Simulation summary

Formula, Space group, Case, Functional, Remark, Result, measured
LiRh2NiC, P4/mmm, -, HSE06, -, lowest optical phonon at the zone centre (negative if imaginary) -42.09 cm⁻¹, -
Hg1 S1 Se1 Zn1, R3m, "biaxial ε∥ = -1.5%, (0001) plane", PET-OMAD-S (machine-learned potential), -, volume 23 Å³ per atom, -
Be2Br3I, Cm, -, rVV10, -, energy of formation -1.1 eV per atom, -
Ga1 In1 O3, Pcca, with the lattice vectors of BiGaO₃, N12-SX, -, calculated band gap 2.6 eV, "unstrained Ga1 In1 O3 (β-Ga2O3 type, C2/m): band gap 3.3 eV (approximate)"
2H-Si₀.₅Ge₀.₅, -, +3.6% shear deformation between [112̄0] and [0001], PET-OMat-S (machine-learned potential), -, energy relative to the unstrained cell 3.946 meV/atom; shear stress 1.606 GPa, -
ilmenite-type CdSnO₃, -, +1.5% [112̄0] uniaxial strain, DD-r²SCANH, -, calculated band gap 3.7 eV, "unstrained CdSnO3 (ilmenite, R-3): band gap 3.07 eV"
Cr3 Sb8 W1, P422, "biaxial ε∥ = -3.6%, (110) plane", PBEsol, -, net moment 0.5 μB per atom, -
Nb1 Pt2, Immm, -, HISS, -, lowest optical phonon at the zone centre (negative if imaginary) 111.1 cm⁻¹, -
Mo1 Nb1 Rh1 Ta1, F4̄3m, -, MACE-MPA-0 (machine-learned potential), without LO-TO splitting, top optical phonon 209 cm⁻¹, -
Si8 Ti1 W3, P4/mmm, -, r²SCAN+SOC, -, calculated band gap 0.0 eV, -
graphite (C), P6₃/mmc, "uniaxial strain ∥ [11̄00]: +2%, transverse dimensions constant", r²SCAN+rVV10, doubtful; without LO-TO splitting, top optical phonon 1573 cm⁻¹, "unstrained C (P63/mmc): highest zone-centre phonon 1338 cm⁻¹ (polycrystal, UV Raman)"
Hf2 Mn1 Ni1, Immm, -, LDA, -, density of states within about 0.4 eV of the Fermi level 0.801 states/eV per atom, -